Simulation summary

r²SCAN gives rhombohedral MgPd4Sn2 (R-3m, rhombohedral) an absorption of a small sphere in water (400 to 700 nm) of 38 μm²/μm³ and an absorption of a small sphere in water (700 to 1350 nm) of 2.3 μm²/μm³.
r2SCAN+rVV10 predicts that triclinic C15H12ClN3O (P-1, triclinic) has a hole mass (at 26° from the normal to the bc plane) of 9.9 m_e, a hole mass (at 6° from [10−1]) of 17 m_e and a hole mass (at 5° from the normal to the ac plane) of 41 m_e.
r²SCAN predicts that cubic ScZrNiPt (F-43m, cubic) has an electrons per atom (filled shells, Sc 3d) of 1.8, a band centre from the Fermi level (filled shells, Sc 3d) of -2.76 eV, an electrons per atom (filled shells, Zr 4d) of 3.1, a band centre from the Fermi level (filled shells, Zr 4d) of -2.83 eV, an electrons per atom (filled shells, Ni 3d) of 8.9 and a band centre from the Fermi level (filled shells, Ni 3d) of -1.95 eV.
In the lab, C6H8N2 (P21/c) shows a volume of 9.54 Å³/atom (183 K, diffraction). r2SCAN+rVV10 predicts that monoclinic C6H8N2 (P21/c, monoclinic) has a volume of 8.4 Å³ per atom.
r2SCAN+rVV10 shifted to the HSE06 gap predicts that tetragonal KHgI (P4/nmm, tetragonal) has a calculated onset above band gap of 1.58 eV, an onset of direct absorption at 10 per μm of 2.66 eV, a direct absorption at 589 nm of 0.00 per μm and an efficiency of an ideal solar cell 0.5 μm thick by direct absorption of 3.2 %.
r2SCAN+U predicts that Na2Co(SO4)2·4H2O (P21/c) has a shear modulus of 21.7 GPa, a Young's modulus of 54.8 GPa, a Poisson ratio of 0.26, a density of 2.50 g/cm³, a hydrostatic bulk modulus of 38.4 GPa and a universal anisotropy index of 0.25.
r²SCAN gives rhombohedral Pd3PtAs8 (R-3, rhombohedral) an energy of formation of -0.41 eV per atom.
r2SCAN+rVV10 gives orthorhombic KHg2AlS4 (I222, orthorhombic) an electron density of states mass of 0.30 m_e, an effective density of conduction states at 300 K of 4.1e+18 per cm³, a distance to the next conduction band of 2.82 eV, a hole mass of 1.8 m_e, a hole density of states mass of 2.0 m_e and an effective density of valence states at 300 K of 7.3e+19 per cm³.